## TiNbGe2 (Cmmm)
PBEsol results
cell volume per atom: 16.0 Å3/atom

## Al6AgZn2Nb4Si3 (Pmm2, orthorhombic)
PBE results
cell volume per atom: 15.8 Å3/atom

## scandium gallium oxide ScGaO3 (R3c, rhombohedral)
r²SCAN results
cell volume per atom: 10.6 Å3/atom

## NbWSeSTe2 (P3m1, trigonal)
rVV10 results
cell volume per atom: 24.0 Å3/atom

## iron nickel boride FeNiB (Ima2, orthorhombic)
MACE-MPA-0 (machine-learned potential) results
cell volume per atom: 8.9 Å3/atom

## collapsed tetragonal Fe2CaAs2 (I4/mmm, tetragonal)
SevenNet-0 (machine-learned potential) results
cell volume per atom: 16.7 Å3/atom

## anti-ThCr2Si2-type BiLa2O2
PBEsol results
cell volume per atom: 22.8 Å3/atom

## In2GaAlSe6 (R3)
r²SCAN results
cell volume per atom: 23.4 Å3/atom

## wurtzite SnC
PBEsol results
cell volume per atom: 16.6 Å3/atom

## Co-Al compound CoAl6 (Immm, orthorhombic)
MEAM (force field) results
cell volume per atom: 15.1 Å3/atom

## Sc2GaAlO6 (R3)
r²SCAN results
cell volume per atom: 10.2 Å3/atom

## ZrGe2SiO8 (Pm, monoclinic)
MACE-MPA-0+D3(BJ) (machine-learned potential) results
cell volume per atom: 10.0 Å3/atom

## Li-Sn compound LiSn (P2/m, monoclinic)
PBE results
cell volume per atom: 20.8 Å3/atom
expt.: volume 20.53 Å³/atom (diffraction)

## Pb4SnSe5 (R-3m)
PET-OMAD-S (machine-learned potential) results
cell volume per atom: 28.0 Å3/atom

## ordered In0.2Al0.8Sb (Imm2, orthorhombic)
PBE results
cell volume per atom: 31.4 Å3/atom

## barium calcium fluoride Ba2CaF6 (P-3m1, trigonal)
PET-MAD-S 1.6 (machine-learned potential) results
cell volume per atom: 17.7 Å3/atom